First-principles data

Calculations on cesium silver fluoride (CsAgF3) (space group I4/mcm) with SevenNet-l3i5 (machine-learned potential) yield a volume of 19.0 Å³ per atom. Experimentally, CsAgF3 (I4/mcm) has a volume of 17.94 Å³/atom (diffraction).

With DSH, we obtain for RbKMnF6 (space group F-43m) a computed widest gap near the Fermi level of 9.702 eV, a computed gap between filled and empty levels of 9.702 eV and a largest spin moment on one atom of 2.846 μB.

Calculations on a (110)-oriented surface of ordered Hf1.5Zr0.5Co (space group Pmc2_1) (11.4 Å film) with DFT-PBEsol yield a density of states within about 0.2 eV of the Fermi level of 0.844 states/eV per atom.

Calculations on PtCu5Ni intermetallic (space group P1) with DFT-PBEsol yield an energy of formation of -0.06 eV per atom.

With DFT-r2SCAN, we obtain for the (100) surface of SrPd2Sb2 (space group P4/nmm) (11.6 Å film) a work function of 4.03 eV.

With MS1, we obtain for a (100)-oriented surface of RbHS (space group Cmcm) (7.3 Å film) (remark: doubtful: it includes the strain energy of another functional's geometry) a surface energy of 0.16 J/m².

Calculations on Ta5VPt2 intermetallic (space group P-4m2) with MACE-MPA-0 (machine-learned potential) yield an energy of formation of -0.44 eV per atom.

With optB88-vdW, we obtain for RhPt3Al4 intermetallic (space group R3) a density of states within about 0.4 eV of the Fermi level of 0.405 states/eV per atom.

With DFT-PBEsol, we obtain for Ga substituting for Sn in SrSnF6 (space group R-3) (1 in 4) a net spin moment of the cell of 1 μB and a largest spin moment on one atom of 0.156 μB.

Calculations on the (100) surface of Y6CSe3S2 (space group C2/m) (9.5 Å film) with DFT-r2SCAN yield a work function of 3.39 eV.

With DFT-PBEsol, we obtain for a (001)-oriented surface of CaGa2Al intermetallic (space group Pnma) (5.6 Å film) a work function of 3.82 eV.

With DFT-PBEsol, we obtain for N substituting for O (site 2 of 3) in KLaTi2O6 (space group P4/mmm) (16.7% N) a net spin moment of the cell of 1 μB and a largest spin moment on one atom of 0.477 μB.